Simulation summary

## Sr<sub>2</sub>ZrTiO<sub>6</sub> (I4/m, tetragonal)
GGA-PBE results
remark: without LO-TO splitting
maximum zone-center phonon frequency (no LO-TO splitting): 783 cm-1

## BiGaS3 (P21/m)
PET-OMat-S (machine-learned potential) results
remark: without LO-TO splitting
maximum zone-center phonon frequency (no LO-TO splitting): 397 cm-1

## CaPd<sub>5</sub> (P6/mmm, hexagonal)
SevenNet-0 (machine-learned potential) results
remark: without LO-TO splitting
maximum zone-center phonon frequency (no LO-TO splitting): 252 cm-1

## HfZrN (Cmmm, orthorhombic), under uniaxial strain of +2% in the [010] direction, other dimensions fixed
PET-OMat-S (machine-learned potential) results
remark: without LO-TO splitting
maximum zone-center phonon frequency (no LO-TO splitting): 496 cm-1

## NiSi (Pmmn), -2.4% biaxial strain in the (100) plane
GGA-PBEsol results
remark: without LO-TO splitting
maximum zone-center phonon frequency (no LO-TO splitting): 450 cm-1
measured: NiSi (Pnma): highest zone-centre phonon 398 cm⁻¹ (film, Raman scattering at room temperature)

## Al2AsSb (R3m), +2.4% biaxial strain in the (10-10) plane
LAK results
remark: without LO-TO splitting
maximum zone-center phonon frequency (no LO-TO splitting): 339 cm-1

## Zr<sub>4</sub>CAs<sub>4</sub> (I4/mmm, tetragonal)
GGA-PBEsol results
remark: without LO-TO splitting
maximum zone-center phonon frequency (no LO-TO splitting): 385 cm-1

## cuprite-type argentous oxide
GGA-PBEsol results
remark: without LO-TO splitting
maximum zone-center phonon frequency (no LO-TO splitting): 564 cm-1
measured: highest zone-centre phonon 540 cm⁻¹ (powder, 300 K, far-infrared absorption)

## Ge<sub>7</sub>Si (P3m1, trigonal), -0.75% uniaxial strain parallel to [11-20]
PET-OMAD-S (machine-learned potential) results
remark: without LO-TO splitting
maximum zone-center phonon frequency (no LO-TO splitting): 383 cm-1

## La<sub>2</sub>PN (P4/mmm, tetragonal)
MACE-MPA-0 (machine-learned potential) results
remark: without LO-TO splitting
maximum zone-center phonon frequency (no LO-TO splitting): 245 cm-1

## Ga<sub>3</sub>AlAs<sub>4</sub> (P3m1, trigonal)
MACE-MPA-0+D3(BJ) (machine-learned potential) results
remark: without LO-TO splitting
maximum zone-center phonon frequency (no LO-TO splitting): 345 cm-1

## Ga<sub>3</sub>AlPSb<sub>3</sub> (P3m1, trigonal)
SevenNet-l3i5 (machine-learned potential) results
remark: without LO-TO splitting
maximum zone-center phonon frequency (no LO-TO splitting): 310 cm-1

## chalcopyrite magnesium silicon arsenide (I-42d, tetragonal)
SevenNet-l3i5 (machine-learned potential) results
remark: without LO-TO splitting
maximum zone-center phonon frequency (no LO-TO splitting): 355 cm-1

## BaAlGe (P-6m2, hexagonal)
r²SCAN results
remark: without LO-TO splitting
maximum zone-center phonon frequency (no LO-TO splitting): 344 cm-1

## AlGa3N4 (P3m1), -2.25% uniaxial strain along [11-20], other dimensions held
PET-OMAD-S (machine-learned potential) results
remark: without LO-TO splitting
maximum zone-center phonon frequency (no LO-TO splitting): 765 cm-1

## Pt<sub>2</sub>Si<sub>3</sub> (P6<sub>3</sub>/mmc, hexagonal), under biaxial strain of -2.25% in the (0001) plane
MACE-MPA-0 (machine-learned potential) results
remark: without LO-TO splitting
maximum zone-center phonon frequency (no LO-TO splitting): 348 cm-1